gold indium tin antimonide (Au4In3SnSb4) (Cm), neutral Sn(Sb) (site 2 of 4), 36-atom supercell, elemental reference states / HSE06 (remark: doubtful: it includes the strain energy of another functional's geometry) / energy of formation -0.27 eV
MgZn5SeTe5 (P1), Hg(Zn) (site 1 of 5), substituted fraction x = 1/10 / PBEsol / substitution energy E_sub 0.64 eV
lanthanum tantalum niobium oxide (La2TaNbO8) (C2), N(O) (site 1 of 4), substituted fraction x = 1/16 / PBEsol / net spin magnetization integrated over the cell 1 μB
Sc3HfPt12 intermetallic (P4/mmm) / r²SCAN / density of electronic states g(E) within roughly 0.4 eV on either side of the Fermi level 0.519 states/eV per atom
Mo2Si3C5 (Imm2), (010) facet, film 22.9 angstroms in thickness / r²SCAN / density of electronic states g(E) within roughly 0.2 eV on either side of the Fermi level 0.444 states/eV per atom
Co3Pd3Ni (R3m), (11-20) surface, 6.5 Å film / PBEsol / specific surface energy 2.11 J/m^2
LaPd5Al2 intermetallic (I4/mmm), (100) facet, film 4.2 angstroms in thickness / r²SCAN (remark: doubtful) / density of electronic states g(E) within roughly 0.2 eV on either side of the Fermi level 0.516 states/eV per atom
Pd2Cu3Ga8 (Cmmm), (010) surface, 18.4 Å film / HSE06 (remark: doubtful) / work function φ 4.38 eV
Gd2AgZn (P4/mmm), (110) surface, 5.1 Å film / PBEsol / magnetization M 3.68 μB/atom
MgRhPtAl intermetallic (F-43m) / optPBE-vdW / density of electronic states g(E) within roughly 0.4 eV on either side of the Fermi level 0.417 states/eV per atom
indium gallium aluminum selenide (In4Ga3AlSe8) (P-42m), Cd(In), substituted fraction x = 1/8 / PBEsol / density of electronic states g(E) within roughly 0.4 eV on either side of the Fermi level 0.169 states/eV per atom
MgZnSiO4 (C2/m), B(Si), substituted fraction x = 1/4 / PBEsol / net spin magnetization integrated over the cell 1 μB / maximum local spin moment 0.212 μB
vanadium tin platinum sulfide (VSn2PtS8) (Cm), free-standing 2D crystal, 1L / r²SCAN+D3(BJ) / cleavage energy Ecl 0.32 J/m^2
strontium lanthanum cobalt hydride (SrLaCoH6) (F-43m) / HISS (remark: doubtful) / calculated band-gap energy 0.64 eV
Mg2RhAu intermetallic (P4/mmm), (110) facet, film 13.7 angstroms in thickness / HISS+SOC / density of electronic states g(E) within roughly 0.2 eV on either side of the Fermi level 0.248 states/eV per atom
MgCd4Se2Te3 (R3m) / HSE03 / effective mass of electrons 0.13 m0
chalcopyrite cadmium silicon arsenide, Sc(Cd), substituted fraction x = 1/8 / HSE06 (remark: doubtful: the moment doesn't fit the electron count, so bands are partly filled on this k-mesh) / calculated max. energy gap near EF 1.221 eV / calculated gap between the highest occupied and lowest unoccupied levels 0.000 eV / net spin magnetization integrated over the cell 0.750 μB / maximum local spin moment 0.361 μB [measured: undoped CdSiAs2 (I-42d): band gap = 1.55 eV]
zirconium disulfide (R-3m), free-standing 2D crystal, 2-layer / rVV10 / electron affinity (EA) 5.51 eV
Hf6P3SeS5 (Cm) / rev-vdW-DF2 / formation energy -1.51 eV atom⁻¹
ZrMo2SiC4 (P3m1), (11-20) facet, film 6.8 angstroms in thickness / AM05 / work function φ 3.79 eV
Ta2RuNiSi2 (R3m), (11-20) surface, 10.2 Å film / HSE06 / electron affinity (EA) 4.24 eV
SnPtS3Se (Cm) / r²SCAN+D3(BJ) / formation energy -0.54 eV atom⁻¹
Ga6As5Sb (P3m1), neutral Ga vacancy (site 2 of 6), 36-atom cell / PBEsol / mean outward relaxation of the nearest neighbours around the defect -0.271 Å / max. displacement of host atoms 0.342 Å
Pb4F7I (Cmcm) / HSE06 / lattice constant a 6.140 Å / lattice parameter b 25.40 Å / lattice parameter c 6.017 Å [measured: a = 6.07, c = 25.077 Å (orthorhombic low-temperature ferroelastic phase, Bmmb, 296 K, Bmmb setting, single crystal X-ray diffraction, on the paper's own axes)]